{"formula": "chalcopyrite CuInSe2", "sg": "I-42d", "xc": "SevenNet-l3i5 (machine-learned potential)", "remark": "without LO-TO splitting", "highest zone-center phonon [cm-1]": 203, "observed": "highest zone-centre phonon 212 cm⁻¹ (unpolarised far-infrared reflectivity)"}
{"formula": "In2GaAlSb4", "sg": "P-4m2", "xc": "PBE", "lattice constant a [Å]": 4.540, "lattice constant c [Å]": 12.89, "density [g/cm³]": 5.086, "mean distance to the nearest neighbour [Å]": 2.753}
{"formula": "Mo3WS8", "sg": "Imm2", "case": "biaxially strained by +1.5% in the (010) plane", "xc": "PBE+D3(BJ)", "hole mass (harmonic mean over directions) [m_e]": 0.639, "energy relative to the unstrained cell [meV/atom]": 6.462, "mean in-plane stress, positive in tension [GPa]": 4.088}
{"formula": "Sr2ScRuO6", "sg": "R-3", "case": "constrained to the Sr2LaRuO6 lattice", "xc": "AM05", "magnetic moment [μB/atom]": 0.30}